Computed values

- Ti3Ir2In3 in P-62m: PET-MAD-S 1.6 (machine-learned potential) bulk modulus 139 GPa
- V8Au2AlSiB4 in Imm2: r²SCAN density of states within about 0.4 eV of the Fermi level 0.494 states/eV per atom, energy of mixing from V4AuAlB2 and V4AuSiB2 in the P-6m2 structure -2.769 meV/atom
- Ba2GaSe in P21/m: GGA-PBEsol volume 35.9 Å³/atom
- MgY2 in Cmcm, (001) surface, 5.4 Å film: SG4 density of states within about 0.2 eV of the Fermi level 1.406 states/eV per atom
- wakefieldite (yttrium vanadate), rhenium-for-yttrium substitution (Re_Y), 1 in 8: r²SCAN (remark: doubtful) calculated widest gap near the Fermi level 1.399 eV, calculated gap between filled and empty levels 0.493 eV; vs measured: YVO4 (I41/amd): optical gap 3.78 eV (at an unstated temperature, by optical absorption, on a single crystal)
- HfSn3S5Se3 in Pm, atomically thin sheet, 2 layers: rVV10 (remark: doubtful: the gap is so narrow that the bands may be inverted) mean electron effective mass 0.35 m_e
- Y7Co2Te2 in Imm2, phosphorus-for-tellurium substitution (P_Te) (8-fold site), 1 in 6: GGA-PBEsol density of states within about 0.4 eV of the Fermi level 0.921 states/eV per atom
- famatinite-type Cu3SbSe4, lithium-for-copper substitution (Li_Cu) (site 1 of 2), 1 in 12: r²SCAN density of states within about 0.4 eV of the Fermi level 0.307 states/eV per atom
- GaAl5PAs5 in Pmm2, silicon-for-phosphorus substitution (Si_P), 1 in 4: PET-MAD-S 1.6 (machine-learned potential) substitution energy 1.93 eV
- LiInF3 in P-1, (110) surface, 8.8 Å film: optB86b-vdW (remark: doubtful: it includes the strain energy of another functional's geometry) surface energy 0.77 J/m2
- CuGaAl in P4/nmm, (100) face, 4.1 Å film: LDA (remark: doubtful) density of states within about 0.2 eV of the Fermi level 0.387 states/eV per atom
- ZrPS in P4/nmm: r²SCAN lattice constant a 3.609 Å, lattice constant c 7.842 Å, density 5.014 g/cm³, mean distance to the nearest neighbour 2.656 Å, shortest distance between two atoms 2.552 Å
- La8Bi4SbTe3 in R-3m, neutral missing tellurium atom (V_Te), 32-atom cell: r²SCAN density of states within about 0.4 eV of the Fermi level 0.485 states/eV per atom
- Ta2VW3 in P4/mmm, neutral oxygen interstitial (O_i), 24-atom cell: GGA-PBEsol density of states within about 0.4 eV of the Fermi level 0.602 states/eV per atom
- Rb2PdF3Br in Amm2, (110) face, 5.4 Å film: r²SCAN mean distance to the nearest neighbour 2.227 Å, distance between the film's outermost nuclei 4.867 Å, shortest distance between two atoms 1.965 Å
- Sr4GeTeI2 in P2/m, As substituting for Ge, 1 in 4: r²SCAN lattice constant a 8.265 Å, lattice constant b 4.716 Å, lattice constant c 8.303 Å, mean distance from the doped site to its 6 nearest neighbours 3.116 Å, change in volume per atom -1.815 %
- WMo in P4/nmm: N12 density of states within about 0.2 eV of the Fermi level 0.556 states/eV per atom
- Zr4AuIn3 in P4/mmm, neutral antisite gold on the indium sublattice (Au_In) (site 1 of 2), 32-atom cell, from the pure elements: GGA-PBEsol formation energy -0.25 eV
- BaPd2Ga in Pmmn, neutral Ba vacancy, 32-atom cell, from the pure elements: r²SCAN formation energy 3.22 eV
- MoPd5CuAg in Fmm2: GGA-PBEsol (remark: doubtful: it relaxed to a cell whose proportions differ from the given one's by over 8%) density of states within about 0.4 eV of the Fermi level 0.763 states/eV per atom, energy of mixing from MoPd5Ag2 and MoPd5Cu2 in the I4/mmm structure 17.71 meV/atom
- magnesium boronitride in P4/mmm, scandium-for-magnesium substitution (Sc_Mg) (4-fold site), 1 in 24: SevenNet-l3i5 (machine-learned potential) substitution energy -2.24 eV
- Zr3Ta2C5 in C2/m, (100) face, 4.7 Å film: AM05 (remark: doubtful) work function 4.25 eV
- Mg2Cd3S5 in R3m: CAM-B3LYP calculated widest gap near the Fermi level 5.481 eV, calculated gap between filled and empty levels 5.481 eV
- mercury(II) telluride in Cm: r²SCAN lattice constant a 8.043 Å, lattice constant b 4.649 Å, lattice constant c 11.74 Å, density 7.651 g/cm³, mean distance to the nearest neighbour 2.846 Å, mean distance from Te to its 4 nearest neighbours 2.849 Å; vs measured: HgTe (F-43m): density 8.08 g/cm³ (single crystal, 298 K)
- BaPdZn2 in R3m, gallium-for-zinc substitution (Ga_Zn) (site 2 of 2), 1 in 16: AM05 density of states within about 0.4 eV of the Fermi level 0.554 states/eV per atom
- Ba6IrPt in R-3, (10-10) surface, 11.0 Å film: r²SCAN surface energy 0.33 J/m2
- TiMo3 in Fm-3m, (110) surface, 11.0 Å film: GGA-PBEsol work function 4.56 eV
- Al7P5As2 in R3m, neutral oxygen interstitial (O_i), 56-atom cell: r²SCAN calculated widest gap near the Fermi level 1.509 eV, calculated gap between filled and empty levels 1.509 eV
- MgYPd in P-62m, (10-10) face, 19.2 Å film: HSE density of states within about 0.2 eV of the Fermi level 0.693 states/eV per atom
- VPdTe4 in Cm: optB86b-vdW net magnetic moment 0.16 μB/atom
- CdZn2Te3 in Cc, Tl substituting for Cd, 1 in 6: TM (remark: doubtful: the moment doesn't fit the electron count, so bands are partly filled on this k-mesh) net spin moment of the cell 0.636 μB, largest spin moment on one atom 0.111 μB
- V3Ag2 in I4/mmm: LDA density of states within about 0.4 eV of the Fermi level 0.843 states/eV per atom